Benchmark for MnScO3 (P21/c)

Curie-Weiss temperature
- calculated, r2SCAN+U: 53 K
- measured: -100 K (roughly, from the magnetic susceptibility)